DFT results

When Fe3Al in R-3m is calculated with r2SCAN, the theoretical band-gap energy is 0.0 eV. Experiment gives Fe3Al (Fm-3m) a band gap of 0 eV (metallic, no gap).

We ran r2SCAN on Hf₂RuAu₆ in C2/m, #12 and found that its mean Bader atomic volume of hafnium is 12.6 Å³, its mean Bader atomic volume of ruthenium is 16.9 Å³ and its mean Bader atomic volume of gold is 19.2 Å³.

We ran r2SCAN+rVV10 on BaSe₂S in Cc, #9 and found that its energy separation between the two highest valence bands is 0.42 eV.

When Sc3NiRu2 in Cmmm is calculated with r2SCAN, the Sc-3d N(EF) per eV per Sc atom is 0.37, the Ni-3d N(EF) per eV per Ni atom is 0.27 and the Ru-4d N(EF) per eV per Ru atom is 0.26.

When phenakite-type Li₂SeO₄ is calculated with r2SCAN, the B/G ratio is 2.47, the P-wave velocity VP is 5.14 km/s, the vt is 2.63 km/s, the average sound velocity is 2.95 km/s, the θ_Debye is 379 K and the minimal lattice thermal conductivity (k_min) is 1.1 W m-1 K-1.

We ran r2SCAN+rVV10 on CaEuSb in I4/mmm, #139 and found that its size of the spin moment per europium atom with spin-orbit interaction included is 6.93 μ_B.

We ran r2SCAN on MnPtZn₄ in P2₁/m, #11 and found that its ΔHf is -0.3 eV/atom.

When Sr₂MnRuO₆ in I4/m, #87 is calculated with r2SCAN+U, the stiffness matrix element C16 is 10.1 GPa.

When CeSBr3 in C2/m is calculated with r2SCAN+U, the electric field gradient (EFG) Vzz at sulfur nuclei is -17.1 ×10²¹ V/m², the ηQ(S) is 0.77, the magnitude of e²qQ/h at the S site is 28.6 MHz and the highest nuclear quadrupole resonance frequency of sulfur is 15.7 MHz.

When Ca2MnTe3 in Cmcm is calculated with r2SCAN+SOC, the magnetic anisotropy energy density is 0.18 MJ/m³ and the MAE is 0.20 meV per magnetic atom.

When LaCe(AsO₄)₂ in I4̄m2, #119 is calculated with HSE06, the theoretical smallest direct band-gap energy Eg,dir is 3.65 eV.

When ScPt₉In₂ in P4/mmm, #123 is calculated with r2SCAN, the ΔHf is -0.7 eV/atom.

We ran r2SCAN on Al₅O₆(BO₃) in Cmc2₁, #36 and found that its stiffness matrix element C44 is 84.3 GPa, its stiffness matrix element C55 is 102 GPa and its stiffness matrix element C66 is 81.6 GPa.

When PrRu₂Ge₂ in I4/mmm, #139 is calculated with r2SCAN, the avg. Im ε_inter for λ from 800 to 2500 nm is 19.

When YRh3Sn2 in P6mm is calculated with r2SCAN, the unscreened plasma energy of the conduction electrons is 4.49 eV, the minimum unscreened ħω_p over polarizations is 3.00 eV, the ħω of the lowest plasmon is 11.31 eV, the −ε′/ε″ (633 nm) is 0.31, the solar absorptance of an opaque sample is 44 % and the VLT (10 nm film) is 36 %.

When Fr₂RbTlBr₆ in Fm3̄m, #225 is calculated with r2SCAN+rVV10, the mean net atomic charge of Fr from Bader analysis is 0.89 e, the mean net atomic charge of Rb from Bader analysis is 0.82 e, the mean net atomic charge of Tl from Bader analysis is 1.19 e and the mean net atomic charge of Br from Bader analysis is -0.63 e.

We ran r2SCAN on Zr₆MnSi₂ in P6̄2m, #189 and found that its electric field gradient (EFG) Vzz at manganese nuclei is 2.58 ×10²¹ V/m², its ηQ(Mn) is 0.00, its magnitude of e²qQ/h at the Mn site is 20.6 MHz, its highest nuclear quadrupole resonance frequency of manganese is 6.17 MHz, its electric field gradient (EFG) Vzz at silicon nuclei is 1.75 ×10²¹ V/m² and its ηQ(Si) is 0.00.

We ran r2SCAN+rVV10 on KTa₂Cl₁₁ in P1̄, #2 and found that its E_coh with spin-orbit coupling is 3.97 eV/atom.

We ran r2SCAN+rVV10 on NaHgScBr₆ in P3̄1c, #163 and found that its nearest-neighbour Sc–Br distance is 2.65 Å, its nearest-neighbour Hg–Br distance is 2.81 Å and its nearest-neighbour Na–Br distance is 2.95 Å.

We ran r2SCAN+U on KCe₂Br₈ in P1̄, #2 and found that its nearest-neighbour Ce–Br distance is 2.92 Å and its nearest-neighbour K–Br distance is 3.41 Å.

When stannite Cu2ZnGeS4 in I-42m is calculated with r2SCAN, the electric field gradient (EFG) Vzz at copper nuclei is -1.66 ×10²¹ V/m², the ηQ(Cu) is 0.00, the magnitude of e²qQ/h at the Cu site is 8.81 MHz, the highest nuclear quadrupole resonance frequency of copper is 4.41 MHz, the electric field gradient (EFG) Vzz at zinc nuclei is 2.18 ×10²¹ V/m² and the ηQ(Zn) is 0.00.

When BaSrPt2 in Amm2 is calculated with r2SCAN, the solar absorptance of an opaque sample is 56 %, the VLT (10 nm film) is 35 %, the width of the hyperbolic region is 0.00 eV and the avg. Im ε_inter for λ from 800 to 2500 nm is 19.

When BaSrCdBiSb in Cmc2₁, #36 is calculated with r2SCAN+rVV10, the theoretical smallest direct band-gap energy Eg,dir is 0.62 eV and the theoretical band gap including spin-orbit coupling is 0.32 eV.

When Fe₃Ni₂Pt₄ in C2/m, #12 is calculated with r2SCAN, the magnetic moment per atom is 1.4 Bohr magnetons per atom.

We ran r2SCAN on Mg₅NiPd₄ in P4/mmm, #123 and found that its hydrostatic bulk modulus is 103 GPa.

We ran r2SCAN on Y₂MgRu₅Si₂ in P4/mbm, #127 and found that its mean Bader atomic volume of yttrium is 13.8 Å³, its mean Bader atomic volume of magnesium is 5.6 Å³, its mean Bader atomic volume of ruthenium is 21.6 Å³ and its mean Bader atomic volume of silicon is 10.5 Å³.

We ran r2SCAN on Na14Zn2S9 in P-3 and found that its number of electrons in occupied 3d states per Zn atom is 10, its normalized first moment of the occupied Zn 3d projected density of states about the VBM is -5.28 eV, its number of electrons in occupied 3p states per S atom is 5.4 and its normalized first moment of the occupied S 3p projected density of states about the VBM is -0.87 eV.

We ran r2SCAN on Zr3Ir in Cmcm and found that its volume per atom is 21 A^3/atom. Experimentally, Zr3Ir (I-42m) has a volume of 20.59 Å³/atom (diffraction).

When YMg₃Ag₂ in P6₃/mmc, #194 is calculated with r2SCAN (remark: metallic, and in good metals electrons carry most of the heat), the B/G ratio is 2.33, the P-wave velocity VP is 4.37 km/s, the vt is 2.29 km/s, the average sound velocity is 2.56 km/s, the θ_Debye is 274 K and the minimal lattice thermal conductivity (k_min) is 0.64 W m-1 K-1.

We ran r2SCAN on Hf₃Al₄C₆ in R3̄m, #166 (remark: metallic, and in good metals electrons carry most of the heat) and found that its electronic heat conductivity λe at room temperature by the Wiedemann–Franz–Lorenz law is 21 W m-1 K-1, its B/G ratio is 1.36, its P-wave velocity VP is 7.28 km/s, its vt is 4.44 km/s, its average sound velocity is 4.90 km/s, its θ_Debye is 639 K and its minimal lattice thermal conductivity (k_min) is 1.7 W m-1 K-1.

We ran r2SCAN on Ag3TeS in R-3 and found that its unscreened plasma energy of the conduction electrons is 1.85 eV, its minimum unscreened ħω_p over polarizations is 1.67 eV, its ħω of the lowest plasmon is 12.66 eV, its solar absorptance of an opaque sample is 63 %, its VLT (10 nm film) is 48 % and its width of the hyperbolic region is 0.00 eV.

We ran r2SCAN on V2Fe3Rh3 in Pmmm and found that its net magnetization is 0.69 T and its spin polarization of the density of states at the Fermi level is -73 %.